Simulation summary

rSCAN run on BP (boron monophosphide) (P6̄m2), Bᵢ⁰ center, 36-atom host supercell finished: calculated widest gap in the density of states around EF = 0.329 eV, calculated E_LUMO − E_HOMO = 0.000 eV [experiment: undoped BP (F-43m): band gap 2.0 eV (300 K)]
PBE run on LaZn₃Pt₂ (P6/mmm) (remark: doubtful: it includes the strain energy of another functional's geometry) finished: heat of formation = -0.72 eV/atom
r2SCAN+D3(BJ)-ATM run on Hf₃Zr₃Pd₂Si₈ (Pm), Al_Si center (site 3 of 8), x_Al = 12.5% finished: mean density of states in a window of roughly ±0.4 eV centred on EF = 0.362 states/eV per atom
MACE-MPA-0 (machine-learned potential) run on Ti₆InAlC₂ (P4/mmm), Zn_Al center, substituted fraction x = 1/4 finished: ΔE_sub = 0.72 eV
PBEsol run on L10 PdPt (P4/mmm) finished: mean density of states in a window of roughly ±0.2 eV centred on EF = 1.806 states/eV per atom, mean carrier speed at the Fermi energy = 3.417 10⁵ m/s
PBEsol run on Hg₂SSe(110) surface (Pmc2₁), 3.7 Å thick film finished: electron affinity χ = 4.46 eV
PBE+D3(BJ) run on SbBr₃ (antimony(III) bromide) (C2/m), two-dimensional (2D) nanosheet, number of layers: 1 finished: cleavage energy Ecl = 0.18 J/m^2
PBE run on ZrNbFe₄ (F4̄3m), Zr_Fe⁰ center, 24-atom host supercell (remark: doubtful) finished: net magnetic moment of the simulation cell (spin only) = 19.61 Bohr magnetons
MACE-MPA-0 (machine-learned potential) run on WMo₃S₈ (Pm) (remark: doubtful: it includes the strain energy of another functional's geometry) finished: heat of formation = -0.66 eV/atom
PBE run on BaI₂ (barium diiodide) (P31m), V_Ba⁰ center (site 2 of 2), supercell of 27 atoms, under barium-rich conditions (remark: doubtful) finished: ΔEf = 6.64 eV
r²SCAN run on rhombohedral bismuth iron oxide (R3c), V_O⁰ center, 30-atom host supercell finished: net magnetic moment of the simulation cell (spin only) = 0.000 Bohr magnetons, largest local magnetic moment (spin contribution) = 3.756 Bohr magnetons
r²SCAN run on SiC (carborundum) (P3m1), Hᵢ⁰ center, 40 atoms per supercell, pure elements as reference finished: ΔEf = 3.42 eV
HSE06 run on HfSnS₄ (C2/m), two-dimensional (2D) nanosheet, number of layers: 1 finished: ionization potential = 7.21 eV
HSE06 run on BiSbTe3 (R3m), sheet, 2 layers finished: calculated energy gap = 0.70 eV
revPBE+D3(BJ) run on Ge4H, sheet, with Cl for the outermost H finished: ionization potential = 5.87 eV
HSE06@PBE run on Sr₂SnS₄ (Ama2) finished: calculated widest gap in the density of states around EF = 3.585 eV, calculated E_LUMO − E_HOMO = 3.585 eV
PBE run on ThCr2Si2-type BaNi₂As₂ finished: mean density of states in a window of roughly ±0.2 eV centred on EF = 0.753 states/eV per atom
HSE06 run on BaSr₃Cl₈ (Pm3̄m) finished: calculated energy gap = 6.55 eV
r2SCAN+rVV10 run on InAlP₂ (P4̄m2), Cuᵢ⁰ center, 32-atom host supercell finished: calculated widest gap in the density of states around EF = 1.406 eV, calculated E_LUMO − E_HOMO = 0.000 eV [experiment: In0.5Al0.5P (zincblende random alloy, F-43m): smallest direct gap 2.6 eV (film, low-temperature optical absorption)]
r²SCAN run on Nb₂V₂CN₃(100) surface (Imm2), 4.3 Å thick film (remark: doubtful: the cell isn't fully relaxed) finished: mean density of states in a window of roughly ±0.2 eV centred on EF = 0.892 states/eV per atom
PBEsol run on In (indium metal) (I4/mmm), (110) face, 13.5 Å thick film finished: mean density of states in a window of roughly ±0.2 eV centred on EF = 0.506 states/eV per atom
PBE run on white tin (elemental tin), (100) face, 11.9 Å thick film finished: mean density of states in a window of roughly ±0.2 eV centred on EF = 0.513 states/eV per atom
RPBE run on MgCu₂ZrC₂ (P4/mmm), V_Cu⁰ center, 24-atom host supercell finished: mean density of states in a window of roughly ±0.4 eV centred on EF = 0.475 states/eV per atom
PBE+D3(BJ) run on Al4C2Si, (11-20) film, about 7 Å thick (on the ordered crystal's own axes), with Ge for the outermost Si finished: calculated energy gap = 0.27 eV